TiNbN2 [C2/m], -3% biaxial strain in the (001) plane, other dimensions held; PBEsol; N(E) within ~0.4 eV of EF 0.397 states/eV per atom; strain energy per atom 44.55 meV atom⁻¹; average in-plane normal stress (+ tensile, − compressive) -25.45 GPa
orthorhombic InAlAsN [Pmm2]; SCAN; N(E) within ~0.2 eV of EF 0.259 states/eV per atom; mean carrier speed at the Fermi energy 7.550 10⁵ m/s
monoclinic Mg2SnGeN4 [Pc], biaxially strained by -0.75% in the (100) plane; mBJ; hole effective mass (harmonic mean over directions) 0.899 mₑ
copper(II) oxide, sheet; PBE; E_vac − EF 4.93 eV
rhombohedral SnSi9 [R3m]; GFN1-xTB (tight binding); volume 22.8 Å^3/atom
In2Ga2P3As [R3m], +3% uniaxial strain along [0001]; HSE06; calculated band gap 0.76 eV
HfO2 [P42/nmc], -3% biaxial strain in the (001) plane, other dimensions held; PBEsol; calculated band gap 4.44 eV; vs expt.: unstrained HfO2 (phase not stated): band gap 5.8 eV (approximate value)
TiPO4 [Cmcm], +1% biaxial strain in the (010) plane; r2SCAN (remark: doubtful); N(E) within ~0.4 eV of EF 0.213 states/eV per atom
cubic Pb2AlTaO6 [Fm-3m]; PBE; elastic constant C44 107.0 GPa; polycrystalline Poisson's ratio ν (Hill average) 0.280; isotropic aggregate VP 5.491 km/s; polycrystalline shear wave velocity 3.037 km/s; Debye temperature ΘD from the average sound velocity 435.2 K
monoclinic TiZrTe4 [P2/m], at a pressure of 4 GPa; r2SCAN+D3(BJ); volume 26.1 Å^3/atom
monoclinic PtNi3Si4 [Pm]; SevenNet-l3i5 (machine-learned potential); volume 12.9 Å^3/atom
rhombohedral AlSc4N5 [R-3m]; HSE06; calculated minimum direct band gap 2.459 eV
trigonal Sn5SiGe6 [P31m], applied [1-100]–[11-20] shear of +4.5%; PET-OMAD-S (machine-learned potential); strain energy per atom 4.390 meV atom⁻¹; τ 1.153 GPa
trigonal GeBiGa3Te7 [P3m1], +1.5% (0001) biaxial strain, out-of-plane dimension fixed; r2SCAN+rVV10; average nearest-neighbor distance 2.858 Å; d_min(Ga–first shell) 2.737 Å; distance from gallium to the furthest atom in its first coordination sphere 3.085 Å
trigonal CdZnSSe [P3m1]; vdW-DF2; lowest zone-centre optic mode frequency (negative when imaginary) 48.72 cm^-1
rhombohedral GaBP2 [R3m]; PBE; polycrystalline shear wave velocity 4.609 km/s; Debye temperature ΘD from the average sound velocity 599.9 K
monoclinic CdMnS2 [Cm]; PBE; CBM effective mass 0.24 mₑ
orthorhombic Mo3WS8 [Imm2]; LDA (remark: without LO-TO splitting); top zone-centre optical mode 473 cm^-1
tetragonal CaZn5O6 [P-4m2]; rigid-ion Morse (force field) (remark: without LO-TO splitting); top zone-centre optical mode 663 cm^-1
orthorhombic HfPdSi [Pnma], at a pressure of 15 GPa; PBE; lowest zone-centre optic mode frequency (negative when imaginary) 107.4 cm^-1
2H-tungsten(IV) selenide [P63/mmc], biaxially strained by +2% in the (0001) plane; PBE+D3(BJ); volume 20.4 Å^3/atom; vs expt.: unstrained WSe2 (P63/mmc): volume 20.26 Å³/atom (diffraction)
Ge5SnN8 [Pm], +1% biaxial strain in the (100) plane, other dimensions held; PBE; CBM effective mass 0.18 mₑ
SnPbSe2 [R-3m], -1.2% biaxial strain in the (10-10) plane; PBEsol; lattice constant a 4.283 Å; c-axis lattice parameter 20.64 Å; mass per unit volume 7.438 g cm⁻³; average nearest-neighbor distance 2.980 Å; d_min(Sn–first shell) 2.963 Å; distance from tin to the furthest atom in its first coordination sphere 2.978 Å
tetragonal Fe2Pt3Pd3 [P-4m2]; PET-OMat-S (machine-learned potential); bulk modulus K 172 GPa
ZrSSe, sheet; r2SCAN (remark: without LO-TO splitting); top zone-centre optical mode 322 cm^-1
tetragonal AlBN2 [P-4m2], biaxially strained by -3.6% in the (001) plane; LDA; lowest zone-centre optic mode frequency (negative when imaginary) 420.4 cm^-1; direction-averaged optical dielectric constant 4.808; mean long-wavelength refractive index 2.193; Δn (ne − no) 0.059
cubic Na2Cd3Te4 [P-43m], at a pressure of 1.5 GPa; PBEsol (remark: doubtful); direction-averaged optical dielectric constant 7.396
Na3As-type trirubidium antimonide, -3% uniaxial strain parallel to [1-100]; PBEsol; volume 47.0 Å^3/atom
Cu6InSn [P4/mmm], -0.5% biaxial strain in the (001) plane; PET-OMAD-S (machine-learned potential); volume 13.7 Å^3/atom
tetragonal WPt3 [I4/mmm], biaxially strained by -0.75% in the (001) plane; PW91; N(E) within ~0.2 eV of EF 0.686 states/eV per atom; mean carrier speed at the Fermi energy 4.381 10⁵ m/s
hexagonal Ta6VSiC4 [P-6m2]; PET-OMat-S (machine-learned potential) (remark: without LO-TO splitting); top zone-centre optical mode 643 cm^-1
cubic strontium titanium oxide [Pm-3m], in the unit cell of SrNbO3; MACE-MPA-0 (machine-learned potential); bulk modulus K 110 GPa; vs expt.: unstrained SrTiO3 (perovskite, Pm-3m): bulk modulus 178.7 GPa (isothermal)